Calculated properties

* AlBNP (#187), (0001) biaxial strain, ε$_∥$ = +2%, ε$_⊥$ = 0: PBE+D3 energy relative to the unstrained cell 19.93 meV/atom, mean in-plane stress, positive in tension 10.31 GPa
* Ti$_2$SrBaO$_6$ (#99): PBEsol lowest optical phonon at the zone centre (negative if imaginary) -79.03 cm⁻¹, mean electronic relative permittivity 6.269, long-wavelength refractive index (mean over directions) 2.504, birefringence (extraordinary less ordinary index) -0.092 [observed: Ba0.5Sr0.5TiO3 (alloy, Pm-3m): electronic permittivity 5.37 (298 K, square of refractive index, film deposited at 0% OMR, refractive index squared); Ba0.5Sr0.5TiO3 (alloy, perovskite, Pm-3m): refractive index 2.19 (film, at 850 nm, average over 800-900 nm, Swanepoel envelope)]
* Cu3Au-type Zn$_3$Mn: r2SCAN (remark: not the ground state; doubtful) volume 13.8 Å³ per atom [observed: volume 14.38 Å³/atom (diffraction)]
* RuCoNiAl6 (P-3m1): PBEsol theoretical band gap 0.00 eV
* SnCu$_6$Sb (#25), [001] axis strained uniaxially by -1.5%: PET-OMAD-S (machine-learned potential) volume 13.9 Å³ per atom
* AuPd$_6$Al (#123): EAM (force field) volume 15.2 Å³ per atom
* KNaH2O2 (Pm): MACE-MPA-0 (machine-learned potential) shear modulus (Hill average) 6.58 GPa, Young's modulus (Hill average) 16.36 GPa, Poisson's ratio (Hill average) 0.243, longitudinal speed of sound in a polycrystal 3.332 km/s, transverse speed of sound in a polycrystal 1.941 km/s, elastic Debye temperature 258.6 K
* BiBr (#12), with the lattice vectors of BiI: rVV10 (remark: without LO-TO splitting) top optical phonon 131 cm⁻¹
* ZnCd$_2$MgSe$_4$ (#6): HSE06@PBE theoretical band gap 1.81 eV
* BaSrZr2O6 (Amm2), +2% biaxial strain in the (001) plane, other dimensions held: MACE-MPA-0 (machine-learned potential) energy relative to the unstrained cell 12.63 meV/atom, mean in-plane stress, positive in tension 6.359 GPa
* ordered Hf$_{0.4}$Ti$_{0.6}$N (#166), -1% biaxial strain parallel to (0001): PET-MAD-S 1.6 (machine-learned potential) volume 10.3 Å³ per atom
* ordered Zr$_{0.25}$Ti$_{0.75}$O$_2$ (#10), +1.5% biaxial strain parallel to (100): PBEsol (remark: doubtful) mean electron mass 0.93 electron masses
* SbGaN$_2$ (#156): PBE volume 16.9 Å³ per atom
* ZrPbO$_3$ (#221), with the lattice vectors of PbTiO$_3$: PBEsol mean electron mass 0.24 electron masses
* RuTiBa$_2$O$_6$ (#123), (100) biaxial strain, ε$_∥$ = +1.5%, ε$_⊥$ = 0: HSE06 theoretical band gap 0.00 eV
* Zn$_2$MgO$_3$ (#186): PBEsol volume 11.9 Å³ per atom